Simulation summary

vanadyl phosphate (No. 129), initialized in the P4/n phase by LAK => energy of formation -2.48 eV per atom [experiment: VPO5 (phase not stated): formation enthalpy = -1658.5 kJ/mol (298 K)]
Bi-IV (Cmce), -3% uniaxial strain along [010] by optB88-vdW => calculated band gap 0.00 eV [experiment: Bi (phase not stated): band gap = 0.8 eV (monolayer, planar honeycomb bonded to SiC(0001), topologically nontrivial gap)]
wolframite indium niobate, ε_biax = +1% in the (001) plane by MGGAC => calculated smallest direct gap 4.125 eV
Sr₂CoN₂O₈ (No. 12), P = 2 GPa by HSE06 (remark: doubtful: the step to a band edge, which was taken from another method's bands, may not hold here) => calculated band gap 3.43 eV
C12H10P2Te2 (P1) by HSE06+D3(BJ) => calculated smallest direct gap 1.611 eV
Ta4CrC4 (I4/m), on the lattice of Ta4NbC4 by r2SCAN => density of states within about 0.2 eV of the Fermi level 0.305 states/eV per atom, spin polarisation near the Fermi level 14.80 %, largest spin moment on one atom 2.881 μB
hexagonal cesium magnesium chloride by r2SCAN => density 3.087 g/cm³, mean distance to the nearest neighbour 2.726 Å, lattice constant a 7.289 Å, lattice constant c 6.162 Å, mean distance from the Mg site to its 6 nearest neighbours 2.495 Å [experiment: density = 3.09 g/cm³ (hexagonal, CsNiCl3 type, single crystal, X-ray density), a = 7.26, c = 6.18 Å (single crystal, single-crystal X-ray diffraction)]
CaLa2O4 (Fd-3m) by PBEsol => bulk modulus 97 GPa
WTe2 (P63mc), on the lattice of PtTe2 by r²SCAN+rVV10 => mean distance to the nearest neighbour 2.770 Å, mean distance from the W site to its 6 nearest neighbours 2.772 Å
BaCa3Rh6Cu2 (R3m), -3.6% uniaxial strain along [0001], other dimensions held by SOGGA11 => calculated band gap 0.00 eV
Mg₃LuAl₂N₃O₃ (No. 12) by r2SCAN => shear modulus (Hill average) 144.8 GPa, Young's modulus (Hill average) 347.1 GPa, Poisson's ratio (Hill average) 0.198, longitudinal speed of sound in a polycrystal 8.349 km/s, transverse speed of sound in a polycrystal 5.123 km/s
Nb₃CoNi₂Si₃ (No. 156), ε_biax = -1% in the (0001) plane by PET-OMat-S (machine-learned potential) => volume 15.2 Å³ per atom
NaFeS₂ (No. 122) by HSE06 => density 2.541 g/cm³, mean distance to the nearest neighbour 2.393 Å, lattice constant a 6.174 Å, lattice constant c 9.803 Å, mean distance from the Na site to its 4 nearest neighbours 2.796 Å
ZrS3 (Cmcm), +0.5% uniaxial strain along [001] by LDA => mean electron mass 0.70 electron masses
Rb₂SCl₄Br₂ (No. 139) by HLE16 => mean electron mass 1.04 electron masses
GaSiO₃ (No. 162) by r2SCAN => volume 11.5 Å³ per atom
MnRh₂SeO₈ (No. 10) by MACE-MPA-0 (machine-learned potential) (remark: doubtful; without LO-TO splitting) => top optical phonon 528 cm⁻¹
MnPdO₄ (No. 14) by PBEsol+DMFT => largest lasting moment of a d shell in the paramagnet 2.908 μB, largest instantaneous moment of a d shell 3.115 μB
C₆H₅NO₃ (No. 11), P = 4 GPa by LDA => hole mass (harmonic mean over directions) 1.727 m_e
SrTa2O6 (C2/m), +1.5% biaxial strain in the (100) plane, other dimensions held by HSE06 => mean distance to the nearest neighbour 1.955 Å, shortest distance from Ta to its first shell of neighbours 1.818 Å, longest distance from Ta to its first shell of neighbours 2.217 Å
MnFe3Ni12 (P4/mmm) by PBEsol => volume 10.7 Å³ per atom
InGa₃PBi₃ (No. 25) by LAK => density of states within about 0.2 eV of the Fermi level 0.084 states/eV per atom
Sc₆Zr₃SO₂ (No. 12), +4.5% shear, axes [001] and [010] by HISS+SOC => calculated band gap 0.00 eV
VTi₂Si₂C₅ (No. 156) by HSE06 => density of states within about 0.2 eV of the Fermi level 0.200 states/eV per atom, spin polarisation near the Fermi level 79.26 %, largest spin moment on one atom 0.438 μB